Crystal; Space group; System; Functional; Remark; top zone-centre optical mode [cm-1]; measured
orthorhombic perovskite KNbO3; -; +0.8% biaxial strain in the (010) plane; r2SCAN+D3(BJ)-ATM; without LO-TO splitting; 602; unstrained KNbO3 (orthorhombic perovskite, Amm2): highest zone-centre phonon = 600 cm⁻¹ (ceramic, 300 K, Raman)
TiHfSb; I4/mmm, no. 139; -; DFT (r2SCAN); without LO-TO splitting; 222; -
Co2VSi3; P-4m2, no. 115; -; DFT-PBEsol; without LO-TO splitting; 400; -
Ta2Ti3Mn; R-3m, no. 166; -; DFT-PBEsol; without LO-TO splitting; 373; -